Compound & Symmetry & experiment & Functional & Volume per atom [Å³/atom] \\
\hline
TiMoSi$_4$ & Cccm & - & r2SCAN & 14 \\
alpha-GeTe & R3m & GeTe (Fm-3m): volume 27.27 Å³/atom (diffraction) & r²SCAN+D4 & 28 \\
Fe$_3$Al$_7$N$_{10}$ & R3m & - & r2SCAN & 11 \\
Ag2CdGeTe4 & I-4m2 & - & r2SCAN & 26 \\
Sc$_2$TlC & P6$_3$/mmc & - & r2SCAN & 19 \\
MgRu$_2$Ir$_3$ & P4/mmm & - & r2SCAN & 14 \\
AuAlSeS & R3m & - & r2SCAN & 21 \\
WRe2Si5 & P4/mmm & - & r2SCAN & 13 \\
PbAl$_2$Te$_4$ & I422 & - & r2SCAN & 33 \\
NaLaCo$_4$P$_4$ & P4/mmm & - & r2SCAN & 15 \\
CeHfO4 & P-4m2 & - & HSE06 & 12 \\
InBi & P4/mmm & InBi (P4/nmm): volume 29.88 Å³/atom (diffraction) & r2SCAN & 30 \\
Ba$_4$SnP$_4$ & P-43n & - & r²SCAN+rVV10 & 33 \\
Ga$_2$AlO$_4$ & R3m & - & r2SCAN & 11 \\
manganese thiogallate & I-4 & MnGa2S4 (C2/c): volume 20.77 Å³/atom (diffraction) & r2SCAN & 22 \\
BiGaO4 & Cmmm & - & r2SCAN & 12 \\
CaZn$_2$Si$_4$As$_6$ & P3 & - & r2SCAN & 24 \\
Mo$_3$N$_4$ & Pnnm & - & PBEsol & 11 \\
YBiO$_4$ & C2/c & - & r²SCAN+rVV10 & 13 \\
silver metavanadate & R3c & AgVO3 (C2/c): volume 14.08 Å³/atom (diffraction) & r²SCAN+U & 11 \\
KCdBr$_3$ & R-3 & - & r2SCAN & 34 \\
CdZnSi$_2$As$_4$ & I-42m & - & r2SCAN & 23 \\
magnesium tetraboride & P6/mmm & MgB4 (Pnma): volume 9.04 Å³/atom (diffraction) & r²SCAN+rVV10 & 8 \\
LiYVWO6 & R3 & - & r²SCAN+U & 11 \\
LiB$_2$C$_2$ & P-3m1 & - & r2SCAN & 8 \\
Ti$_2$Fe$_2$Ir$_2$ZnSi & P4mm & - & r2SCAN & 13 \\
Mg$_3$P$_8$Te$_3$ & P2$_1$/m & - & r²SCAN+rVV10 & 27 \\
KCu$_6$Se$_2$ & P4/mmm & - & r2SCAN & 17 \\
LiCu$_2$AlS$_4$ & I-4 & - & r2SCAN & 19 \\
Ge3P4 & I-42m & - & r2SCAN & 21 \\
RbAuAl$_2$Te$_4$ & P-1 & - & r2SCAN & 41 \\
vanadium pentoxide & C2 & V2O5 (Pmmn): volume 12.80 Å³/atom (292 K, diffraction) & r²SCAN+rVV10 & 11 \\